{"formula": "MgPd6Cu2", "sg": "P42/mnm", "xc": "DFT-r2SCAN", "K_0 [GPa]": 159}
{"formula": "Zn3Al2SeS5 (11-20) surface", "sg": "R3", "xc": "DFT-r2SCAN", "surface energy per unit area [J/m2]": 0.58}
{"formula": "calcium nitride (Ca3N2)", "sg": "C2/m", "xc": "r²SCAN+rVV10", "modulus of elasticity in shear [GPa]": 36, "modulus of elasticity [GPa]": 94}
{"formula": "La2MgIn3", "sg": "Fmmm", "xc": "r²SCAN+rVV10", "remark": "62% if the elements aren't told apart", "proportion of the equilibrium particle surface occupied by the dominant facet type [%]": 44}
{"formula": "ThWGe2 (101) surface", "sg": "Pnma", "xc": "r²SCAN+rVV10", "surface energy per unit area [J/m2]": 1.39}
{"formula": "Hg8Cd15PdSe16S8", "sg": "P1", "xc": "r²SCAN+rVV10", "K_0 [GPa]": 55}
{"formula": "Rh5AgZn6", "sg": "Immm", "case": "(101) surface", "xc": "DFT-r2SCAN", "work function φ [eV]": 4.38}
{"formula": "Cu3SbSe4", "sg": "I-42m", "measured": "formation enthalpy = -178.6 kJ/mol (298 K, EMF)", "xc": "DFT-r2SCAN", "formation energy [eV atom⁻¹]": -0.24}
{"formula": "YNi5B2", "sg": "Immm", "xc": "DFT-r2SCAN", "computed bandgap [eV]": 0.00}
{"formula": "alpha-strontium metatantalate", "measured": "band gap = 4.4 eV (powder, diffuse-reflection absorption spectroscopy)", "xc": "DFT-HSE06", "computed bandgap [eV]": 4.82}
{"formula": "Mg2Ge2As3P", "sg": "C2", "case": "start: r²SCAN", "xc": "G0W0@r²SCAN", "lowest direct E_g^QP (G0W0 from r2SCAN) [eV]": 2.06, "r2SCAN-based G0W0 direct–fundamental gap difference [eV]": 0.00}
{"formula": "BeCdSn2As4", "sg": "I-42m", "case": "(112) surface", "xc": "r²SCAN+rVV10", "remark": "may be polar", "surface energy per unit area [J/m2]": 0.93}
{"formula": "Pt3P2S8", "sg": "P-3m1", "xc": "DFT-r2SCAN", "K_0 [GPa]": 12}
{"formula": "La2Rh3Sn5 (010) surface", "sg": "Ibam", "xc": "r²SCAN+rVV10", "surface energy per unit area [J/m2]": 1.19}
{"formula": "Sc3Hf2Sb3", "sg": "Pnma", "xc": "r²SCAN+rVV10", "K_0 [GPa]": 98}
{"formula": "La3Cu28SiO48", "sg": "P1", "xc": "r²SCAN+U", "maximum atomic magnetic moment μ_max [μ_B]": 0.86, "μ_0M_s [T]": 0.01}
{"formula": "InSnO2", "sg": "R-3m", "xc": "r²SCAN+rVV10", "K_0 [GPa]": 125}
{"formula": "LaNiAg", "sg": "Cmcm", "case": "(010) surface, no spin", "xc": "DFT-r2SCAN", "surface energy per unit area [J/m2]": 0.97}
{"formula": "boron (B)", "sg": "Pnnm", "measured": "band gap = 2.1 eV (near-infrared and optical absorption edge)", "xc": "DFT-HSE06", "computed smallest direct band-gap energy E_g,dir [eV]": 2.39}
{"formula": "K2BeGeTe4", "sg": "I-42m", "xc": "r²SCAN+rVV10", "average volume per atom [Å^3/atom]": 30.3}
{"formula": "Mn5Ga2Sn", "sg": "I4/mmm", "xc": "DFT-r2SCAN", "average volume per atom [Å^3/atom]": 15.2}
{"formula": "Ga12Al4AsP15", "sg": "R3m", "xc": "r²SCANh", "computed band gap with SOC [eV]": 2.28, "density [g/cm³]": 3.78, "energy above the lowest-energy combination of other phases [meV/atom]": 6}
{"formula": "Cu2CdSnTe2S2 (011) surface", "sg": "Fmm2", "xc": "DFT-r2SCAN", "surface energy per unit area [J/m2]": 0.32}
{"formula": "Mg2WMoO6", "sg": "P1", "xc": "r²SCAN+U", "maximum atomic magnetic moment μ_max [μ_B]": 1.72, "μ_0M_s [T]": 0.00, "energy of the lowest non-ferromagnetic order relative to the ferromagnetic state [meV per magnetic atom]": -27}